First-principles data

ordered Ta0.5Nb0.5C (space group P-6)
functional: PBEsol
unit-cell parameter a: 5.243 Å
c: 6.004 Å
ρ: 10.38 g cm⁻³
average nearest-neighbor distance: 2.156 Å
d_min(Nb–first shell): 2.153 Å
longest Nb–X distance (X = first-shell neighbor): 2.187 Å

ordered Ga1.5Al0.5BN3 (space group Cm)
functional: rev-vdW-DF2
unit-cell parameter a: 14.05 Å
unit-cell parameter b: 2.848 Å
c: 8.001 Å
ρ: 4.082 g cm⁻³
average nearest-neighbor distance: 1.659 Å
angle between the a and c axes of the conventional cell: 119.8 degrees

La2O3 (space group P6/mmm), (0001)-plane biaxial strain: -2%
functional: PBEsol
unit-cell parameter a: 6.173 Å
c: 3.278 Å
ρ: 5.000 g cm⁻³
average nearest-neighbor distance: 2.421 Å
d_min(O–first shell): 2.421 Å
longest O–X distance (X = first-shell neighbor): 2.421 Å
experimental value: unstrained La2O3 (hexagonal, P-3m1): density 6.51 g/cm³ (X-ray)

Nb6CP5 (space group P2/m)
functional: PBEsol
unit-cell parameter a: 6.108 Å
unit-cell parameter b: 3.409 Å
c: 8.726 Å
ρ: 6.622 g cm⁻³
average nearest-neighbor distance: 2.369 Å
angle between the a and c axes of the conventional cell: 90.89 degrees

rutile (TiO2), (001)-plane biaxial strain: +1%
functional: r2SCAN
unit-cell parameter a: 4.643 Å
c: 2.936 Å
ρ: 4.192 g cm⁻³
average nearest-neighbor distance: 1.947 Å
d_min(O–first shell): 1.947 Å
longest O–X distance (X = first-shell neighbor): 2.004 Å
experimental value: unstrained TiO2 (rutile, P42/mnm): density 4.17 g/cm³; unstrained TiO2 (tP6, P42/mnm): a = 4.59 Å

Gd3Mn6Co5B4 (space group P6/mmm)
functional: PBE+U
unit-cell parameter a: 5.137 Å
c: 9.939 Å

yuanjiangite (AuSn)
functional: PBEsol
unit-cell parameter a: 4.336 Å
c: 5.538 Å
ρ: 11.63 g cm⁻³
average nearest-neighbor distance: 2.815 Å
experimental value: a = 4.322, c = 5.522 Å (B8_1), density 11.74 g/cm³ (δ, NiAs type)

Sr2HfRuO6 (space group C2/m), (001)-plane biaxial strain: -2%
functional: PBE
unit-cell parameter a: 9.668 Å
unit-cell parameter b: 5.584 Å
c: 5.776 Å
ρ: 7.113 g cm⁻³
average nearest-neighbor distance: 2.115 Å
d_min(Sr–first shell): 2.578 Å

Ta2Al3C4 (space group P63/mmc), at p = 5 GPa
functional: r2SCAN
unit-cell parameter a: 3.262 Å
c: 21.30 Å
ρ: 8.304 g cm⁻³
average nearest-neighbor distance: 2.038 Å
d_min(Ta–first shell): 2.195 Å
longest Ta–X distance (X = first-shell neighbor): 2.427 Å

HfNb3O8 (space group Immm), (001)-plane biaxial strain: -1.6%
functional: r2SCAN
unit-cell parameter a: 5.959 Å
unit-cell parameter b: 6.706 Å
c: 7.011 Å
ρ: 6.937 g cm⁻³
average nearest-neighbor distance: 2.001 Å
d_min(Nb–first shell): 1.960 Å

TiNbMo2 (space group Imm2), (001)-plane biaxial strain: +0.8%
functional: PBEsol
unit-cell parameter a: 3.182 Å
unit-cell parameter b: 4.458 Å
c: 9.020 Å
ρ: 8.636 g cm⁻³
average nearest-neighbor distance: 2.698 Å
d_min(Ti–first shell): 2.740 Å

TlGaSeTe (space group Fmmm)
functional: PBE
unit-cell parameter a: 6.740 Å
unit-cell parameter b: 11.83 Å
c: 12.08 Å
ρ: 6.626 g cm⁻³
average nearest-neighbor distance: 2.751 Å
d_min(Tl–first shell): 3.370 Å

Ba3CrN3 (space group P63/m), at 5 GPa
functional: PBE
unit-cell parameter a: 7.983 Å
c: 5.432 Å
ρ: 5.606 g cm⁻³
average nearest-neighbor distance: 2.171 Å
⟨dNN⟩ (Ba site, 5-fold coordination): 2.855 Å
experimental value: Ba3CrN3 (P63/m) at ambient pressure: a = 8.201, c = 5.497 Å (single crystal, single-crystal X-ray diffraction)

zinc-blende CoN, -1.2% [111] uniaxial strain
functional: PBE
unit-cell parameter a: 4.244 Å
ρ: 6.338 g cm⁻³
average nearest-neighbor distance: 1.829 Å
d_min(Co–first shell): 1.829 Å
longest Co–X distance (X = first-shell neighbor): 1.841 Å
mean strain normal to the load axis: 0.467 %
experimental value: unstrained CoN (zinc blende, F-43m): a = 4.28 Å

ordered PdTe0.5Se1.5 (space group Pc), (001)-plane biaxial strain: -1.5%
functional: rev-vdW-DF2
unit-cell parameter a: 6.277 Å
unit-cell parameter b: 6.220 Å
c: 6.531 Å
ρ: 7.521 g cm⁻³
average nearest-neighbor distance: 2.548 Å
d_min(Te–first shell): 2.657 Å

Ga6Al2NP7 (space group Pm), (100)-plane biaxial strain: +0.8%
functional: PBE
unit-cell parameter a: 9.300 Å
unit-cell parameter b: 3.848 Å
c: 9.404 Å
ρ: 3.696 g cm⁻³
average nearest-neighbor distance: 2.285 Å
d_min(P–first shell): 2.349 Å

HfZr3O8 (space group Pmm2), +1% biaxial strain in the (010) plane
functional: PBE
unit-cell parameter a: 3.653 Å
unit-cell parameter b: 7.176 Å
c: 5.331 Å
ρ: 6.893 g cm⁻³
average nearest-neighbor distance: 2.070 Å
d_min(Hf–first shell): 2.062 Å

alpha-ZrSi (space group Pnma), -1.6% biaxial strain in the (001) plane
functional: PBEsol
unit-cell parameter a: 6.837 Å
unit-cell parameter b: 3.715 Å
c: 5.323 Å
ρ: 5.862 g cm⁻³
average nearest-neighbor distance: 2.559 Å
d_min(Si–first shell): 2.433 Å
experimental value: ZrSi (Pnma): a = 6.993, b = 3.784, c = 5.3 Å (powder, Debye-Scherrer XRD, on the paper's own axes); unstrained ZrSi (FeB type, Pnma): density 5.66 g/cm³

Fe2Pt3Pd3 (space group P4mm), (001)-plane biaxial strain: -1.5%
functional: PBE
unit-cell parameter a: 3.839 Å
c: 7.943 Å
ρ: 14.42 g cm⁻³
average nearest-neighbor distance: 2.714 Å
d_min(Pd–first shell): 2.714 Å
longest Pd–X distance (X = first-shell neighbor): 2.767 Å

W2MoSi6 (space group C222), +1.6% biaxial strain in the (001) plane
functional: PBE
unit-cell parameter a: 4.686 Å
unit-cell parameter b: 8.126 Å
c: 6.566 Å
ρ: 8.396 g cm⁻³
average nearest-neighbor distance: 2.564 Å
d_min(W–first shell): 2.582 Å

Ga4Al2N3P3 (space group P3m1), at 6 GPa
functional: PBEsol
unit-cell parameter a: 3.440 Å
c: 17.13 Å
ρ: 4.425 g cm⁻³
average nearest-neighbor distance: 2.064 Å
d_min(Al–first shell): 2.030 Å
longest Al–X distance (X = first-shell neighbor): 2.309 Å

InP
functional: PBEsol
unit-cell parameter a: 5.870 Å
ρ: 4.789 g cm⁻³
average nearest-neighbor distance: 2.542 Å
d_min(P–first shell): 2.542 Å
longest P–X distance (X = first-shell neighbor): 2.542 Å
experimental value: a = 5.869 Å (sphalerite, 298 K), density 4.787 g/cm³ (300 K)

MgVO3 (space group Pm-3m)
functional: PBE
unit-cell parameter a: 3.746 Å
ρ: 3.894 g cm⁻³
average nearest-neighbor distance: 2.028 Å

ordered ZrSe1.5S0.5 (space group Cm)
functional: PBE+D3(BJ)
unit-cell parameter a: 13.54 Å
unit-cell parameter b: 3.709 Å
c: 6.412 Å
ρ: 5.287 g cm⁻³
average nearest-neighbor distance: 2.614 Å
angle between the a and c axes of the conventional cell: 118.3 degrees